{"formula": "potassium metaborate (KBO₂)", "sg": "R-3c, no. 167", "case": "Sn incorporated on the B sublattice, 1/12 substitution", "xc": "HSE06", "lattice constant c [Å]": 7.507, "mean distance from the doped site to its 3 nearest neighbours [Å]": 1.966, "change in volume per atom [%]": 4.626}
{"formula": "tin(II) oxalate (SnC₂O₄)", "sg": "C2/c, no. 15", "xc": "r2SCAN+rVV10", "remark": "doubtful", "lattice constant c [Å]": 8.162, "experiment": "a = 10.35, b = 5.49, c = 8.21 Å (powder X-ray diffraction, on the paper's own axes)"}
{"formula": "BiSn₃Ni₁₂", "sg": "P4/mmm, no. 123", "case": "Zn incorporated on the Ni sublattice (site 3 of 5), dopant: Zn, 8.33%", "xc": "r2SCAN", "remark": "doubtful", "lattice constant c [Å]": 14.72}
{"formula": "Nb₃S₄", "sg": "P6₃/m, no. 176", "case": "Sn incorporated on the Nb sublattice, 1/12 substitution", "xc": "r2SCAN", "lattice constant c [Å]": 3.452, "mean distance from the doped site to its 8 nearest neighbours [Å]": 2.864, "change in volume per atom [%]": 4.750}
{"formula": "titanium disulfide (TiS₂)", "sg": "I4₁/amd, no. 141", "case": "Te incorporated on the Ti sublattice, 1/8 substitution", "xc": "PBEsol", "lattice constant c [Å]": 9.726, "mean distance from the doped site to its 6 nearest neighbours [Å]": 2.572, "change in volume per atom [%]": 4.740}
{"formula": "Au2Al", "sg": "Fmmm", "xc": "PBEsol", "remark": "doubtful", "lattice constant c [Å]": 8.744}
{"formula": "tetragonal PbTiO3", "sg": "P4mm", "case": "Ir substituting for Pb, 1 in 8", "xc": "r2SCAN", "remark": "doubtful", "lattice constant c [Å]": 4.411, "change in volume per atom [%]": -0.287}
{"formula": "ZnC", "sg": "P63/mmc", "case": "Ga substituting for Zn, 25% Ga", "xc": "r2SCAN+D3(BJ)", "remark": "doubtful", "lattice constant c [Å]": 19.51, "change in volume per atom [%]": 0.940}
{"formula": "P4N3Cl11", "sg": "R3", "case": "S substituting for N, 1 in 6", "xc": "HSE06", "lattice constant c [Å]": 16.53, "mean distance from the doped site to its 2 nearest neighbours [Å]": 2.241, "change in volume per atom [%]": 8.567}
{"formula": "Li8NbO6", "sg": "R-3", "case": "S substituting for O, 16.7% S", "xc": "r2SCAN", "lattice constant c [Å]": 16.16, "mean distance from the doped site to its 7 nearest neighbours [Å]": 2.370, "change in volume per atom [%]": 15.55}
{"formula": "TiBi₂SrO₆", "sg": "R3, no. 146", "case": "N incorporated on the O sublattice (2-fold site), dopant: N, 16.7%", "xc": "r2SCAN", "lattice constant c [Å]": 15.31, "mean distance from the doped site to its nearest neighbour [Å]": 1.959, "change in volume per atom [%]": -0.893}
{"formula": "β1-ThK₂F₆", "case": "O incorporated on the F sublattice (10-fold site), dopant: O, 16.7%", "xc": "HSE06", "lattice constant c [Å]": 3.840, "mean distance from the doped site to its 10 nearest neighbours [Å]": 2.680, "change in volume per atom [%]": 2.629}